Simulation summary

Within DFT-PBE, a two-dimensional (2D) nanosheet of BiSbS2Te is found to have an electron affinity of 4.78 eV.
The (0 0 1) face of AgAsO2 (C2, monoclinic) (slab thickness = 18.9 Å) was studied in HSE06@PBE, where its electron affinity equals 2.60 eV.
Within DFT-PBEsol, the (110) surface of rock-salt PbTe (Fm-3m) (13.7 Å film) is found to have an electron affinity of 4.06 eV. As measured, PbTe (Fm-3m) has an electron affinity of 4.6 eV (photoemission).
Within HSE06@PBE, the (11-20) face of RbLiO (P63/mmc, hexagonal) (slab thickness = 6.8 Å) is found to have an electron affinity of 0.90 eV.
A neutral Cd vacancy in a sheet of CdBr2 (36-atom cell) was studied in DFT-HSE06, where its electron affinity equals 7.79 eV.
The (11-20) face of Sc3AlN4 (R-3m, rhombohedral) (slab thickness = 4.7 Å) was studied in DFT-r2SCAN, where its electron affinity equals 3.22 eV.
Within DFT-HSE06, a two-dimensional (2D) nanosheet of 4H-SnS2 (3-layer stack) is found to have an electron affinity of 5.06 eV. As measured, SnS2 (P-3m1) has an electron affinity of 4.16 eV (single crystal, 300 K, slight surface contamination, possible band bending, XPS and IPES).
The (11-20) face of wurtzite GaP (P63mc, hexagonal) (slab thickness = 3.8 Å) was studied in DFT-PBEsol, where its electron affinity equals 3.89 eV. Experimentally, GaP (cubic, F-43m) has an electron affinity of 3.8 eV.
A sheet of As2O3 (Fdd2) (1 layer) was studied in PBE+D2, where its electron affinity equals 2.17 eV.
Within PBE+D3(BJ), a sheet of 1T-SnSe2 (P-3m1) (2 layers) is found to have an electron affinity of 5.29 eV. Measurements on SnSe2 (P-3m1) find an electron affinity of 5.18 eV (n-type).
The (0 0 1) face of β-Ga2O3 (C2/m, monoclinic) (slab thickness = 22.6 Å) was studied in DFT (LDA), where its electron affinity equals 6.11 eV. In experiments on Ga2O3 (C2/m), the electron affinity is 4 eV.
Within HSE06@PBE, a sheet of AlCl3 (C2/m) (2 layers) is found to have an electron affinity of 2.00 eV.
Within TPSS, the (100) surface of Ge2Si (Pmn21) (6.0 Å film, hydrogen-capped) is found to have an electron affinity of 3.17 eV.
The (100) surface of LiGaS2 (Pna21) (6.5 Å film) was studied in DFT-PBEsol, where its electron affinity equals 3.52 eV.
Within DFT (LDA), a two-dimensional (2D) nanosheet of Sb4Se3S3 (remark: doubtful) is found to have an electron affinity of 4.99 eV.
The (1 0 0) face of SnGeO4 (P-421m, tetragonal) (slab thickness = 9.2 Å) was studied in DFT-PBE, where its electron affinity equals 6.27 eV.
Within revPBE, the (0 1 0) face of delta-CsPbI3 (slab thickness = 9.5 Å) is found to have an electron affinity of 2.62 eV.
Within PBE+D3(BJ), the (1 0 0) face of Sn3Si2CGe4 (Imm2, orthorhombic) (slab thickness = 4.0 Å) is found to have an electron affinity of 4.08 eV.
Within HSE06@PBE, a (10-10) film of GaAs (about 10 Å thick, with P for the outermost As) is found to have an electron affinity of 3.77 eV.
Within PBE+D3(BJ), a two-dimensional (2D) nanosheet of GaS (R-3m, rhombohedral) (3-layer stack) is found to have an electron affinity of 3.88 eV.
Within rev-vdW-DF2, a sheet of 2H-WS2 (P63/mmc) (2 layers) is found to have an electron affinity of 4.14 eV. In the lab, WS2 (R3m) shows an electron affinity of 3.62 eV (film, 1 layer, inverse photoemission with UPS).
Within DFT-PBE, the (110) surface of AlN (F-43m) (9.3 Å film) is found to have an electron affinity of 3.08 eV. As measured, AlN (P63mc) has an electron affinity of 1.9 eV.
The (11-20) face of ScZnAlO4 (R3m, rhombohedral) (slab thickness = 6.4 Å) was studied in DFT-r2SCAN, where its electron affinity equals 2.61 eV.
Within PW91, the (11-20) face of BeZn2S2Se (P3m1, trigonal) (slab thickness = 5.6 Å) is found to have an electron affinity of 3.76 eV.
The (10-10) face of wurtzite InP (slab thickness = 10.8 Å) was studied in PBEsol+D3, where its electron affinity equals 4.27 eV. Experiment gives InP (zinc blende, F-43m) an electron affinity of 4.38 eV (300 K).
A sheet of W2SSe3 (P21/m) (1 layer) was studied in DFT (LDA) (remark: doubtful), where its electron affinity equals 3.58 eV.
Within DFT-PBEsol, the (010) surface of Ge2BiSbTe5 (Cm) (12.3 Å film) is found to have an electron affinity of 3.93 eV.
The (0 1 0) face of In3GaP4 (Cm, monoclinic) (slab thickness = 6.1 Å) was studied in DFT-PBEsol, where its electron affinity equals 4.76 eV.
The (1 0 0) face of LaCuOSe (P4/nmm, tetragonal) (slab thickness = 4.0 Å) was studied in DFT-PBEsol, where its electron affinity equals 2.89 eV.
Within PBEsol+D3, the (11-20) face of MgZn4S4Se (R3m, rhombohedral) (slab thickness = 3.9 Å) is found to have an electron affinity of 2.81 eV.
Arsenic at the tellurium position in a sheet of Sb2Se2Te (substitution level 1/7) was studied in DFT-HSE06 (remark: doubtful: the k-points may have missed a band edge, or a crossing of bands), where its electron affinity equals 5.77 eV.
Within DFT-PBE, the (0 0 1) face of anatase HfO2 (slab thickness = 5.3 Å) is found to have an electron affinity of 2.05 eV. When HfO2 (phase not stated) is measured, the electron affinity is 2.5 eV.